DFT results

Compound & Symmetry & Case & Method & Remark & Result & lab value \\
\hline
MgGeO$_3$ & Pmma & - & rev-vdW-DF2 & without LO-TO splitting & highest phonon wavenumber at q = 0 (without LO–TO splitting) 842 cm⁻¹ & MgGeO3 (R-3): highest zone-centre phonon = 722 cm⁻¹ (powder, Raman and infrared spectroscopy) \\
AgCuInGaTe$_4$ & I-4 & - & DFT-r2SCAN & without LO-TO splitting & highest phonon wavenumber at q = 0 (without LO–TO splitting) 199 cm⁻¹ & - \\
PtTe & R-3m & -0.8% isotropic strain within the (0001) plane & HSE06+D3(BJ) & without LO-TO splitting & highest phonon wavenumber at q = 0 (without LO–TO splitting) 201 cm⁻¹ & PtTe (R-3m): highest zone-centre phonon = 185.1 cm⁻¹ (film, Raman) \\
MgCdZn$_2$Se$_4$ & P-42m & - & DFT-r2SCAN & without LO-TO splitting & highest phonon wavenumber at q = 0 (without LO–TO splitting) 298 cm⁻¹ & - \\
W$_2$Co & Fmmm & - & PET-OMAD-S (machine-learned potential) & - & atomic volume 14 Å^3/atom & - \\
ordered In$_{0.5}$Al$_{0.5}$Sb & P3m1 & -0.75% isotropic strain within the (0001) plane & GW (G₀W₀@PBEsol) & - & computed minimum direct band gap 0.944 eV & - \\
MgHgZn$_3$S$_3$Te$_2$ & Cm & - & MACE-MPA-0+D3(BJ) (machine-learned potential) & - & compression modulus 54 GPa & - \\
In$_2$GaN$_3$ & P-3m1 & - & DFT (LDA) & - & atomic volume 11 Å^3/atom & - \\
Cs$_2$Sr$_2$PBi & P4mm & +3% biaxial strain in (100), no Poisson relaxation & DFT-PBEsol & - & strain-induced change in total energy 9.134 meV per atom; average in-plane stress (tensile positive) 1.057 GPa & - \\
Hf$_2$NbAs & P4/mmm & - & PET-OMat-S (machine-learned potential) & - & compression modulus 129 GPa & - \\
HfZr$_2$SSe$_5$ & P3m1 & - & DFT-r2SCAN & doubtful: it includes the strain energy of another functional's geometry & E$_{form}$ -1.6 eV atom⁻¹ & - \\
SrCaZnN2 & I4mm & - & LC-ωPBE & - & computed E$_g$ 6.6 eV & - \\